Computed values

When intermetallic FeNi4 (space group P4/mmm) is calculated with r2SCAN, the bulk modulus B0 is 212 GPa.
In experiments on Mn2GeO4 (olivine, Pnma), the bulk modulus is 123 GPa (powder, 300 K, high-pressure synchrotron x-ray diffraction). When Mn2GeO4 (space group Pbam) is calculated with r²SCAN+U, the bulk modulus B0 is 183 GPa.
We ran r2SCAN on intermetallic W2Al (space group I4/mmm) and found that its bulk modulus B0 is 228 GPa.
When KAs4O6(N3) (space group P6/mmm) is calculated with r2SCAN, the bulk modulus B0 is 40 GPa.
When RaSi7P10 (space group P1) is calculated with r2SCAN, the bulk modulus B0 is 60 GPa.
We ran r2SCAN on BaAl2C2 (barium aluminum carbide) (space group P-3m1) and found that its bulk modulus B0 is 111 GPa.
When Ca2ZnN (calcium zinc nitride) (space group Cmcm) is calculated with r2SCAN, the bulk modulus B0 is 47 GPa.
When half-Heusler ScPdSb is calculated with r2SCAN, the bulk modulus B0 is 109 GPa.
When Li4Al3Cr3Sb2O16 (space group Cm) is calculated with r²SCAN+U, the bulk modulus B0 is 170 GPa.
We ran PBEsol on intermetallic Fe3Sn2 (space group R-3m) and found that its bulk modulus B0 is 119 GPa.
We ran r2SCAN on Rb2Ba2O3 (rubidium barium oxide) (space group R-3m) and found that its bulk modulus B0 is 15 GPa.
We ran r2SCAN on RbHSeO3 (space group P-1) and found that its bulk modulus B0 is 21 GPa.
When BaIn2Ge2 (barium indium germanide) (space group P-3m1) is calculated with r2SCAN, the bulk modulus B0 is 46 GPa.
When intermetallic Fe7Al3 (space group C2/m) is calculated with r2SCAN, the bulk modulus B0 is 151 GPa.
We ran r2SCAN on Cu11Mn13O32 (copper manganese oxide) (space group C2/m) and found that its bulk modulus B0 is 170 GPa.
We ran r2SCAN on intermetallic Hf6NiGa2 (space group P-62m) and found that its bulk modulus B0 is 128 GPa.
We ran r2SCAN on Ga2Si2O7 (space group P-1) and found that its bulk modulus B0 is 137 GPa.
When Mg2VCl6 (magnesium vanadium chloride) (space group C2/m) is calculated with r²SCAN+U+rVV10, the bulk modulus B0 is 24 GPa.
We ran r2SCAN on Ta2O5 (ditantalum pentoxide) (space group Pnma) and found that its bulk modulus B0 is 118 GPa.
When Tb2NiGa4Ge2 (terbium nickel gallium germanide) (space group I4/mmm) is calculated with r2SCAN, the bulk modulus B0 is 89 GPa.
When BiPd2Te3 (space group P-3m1) is calculated with r²SCAN+rVV10, the bulk modulus B0 is 62 GPa.
When InSbS4 (space group I-4) is calculated with r2SCAN, the bulk modulus B0 is 14 GPa.
We ran r2SCAN on intermetallic TaMo2 (space group I4/mmm) and found that its bulk modulus B0 is 254 GPa.
We ran r2SCAN on intermetallic FeCo4Al (space group C2/m) and found that its bulk modulus B0 is 179 GPa.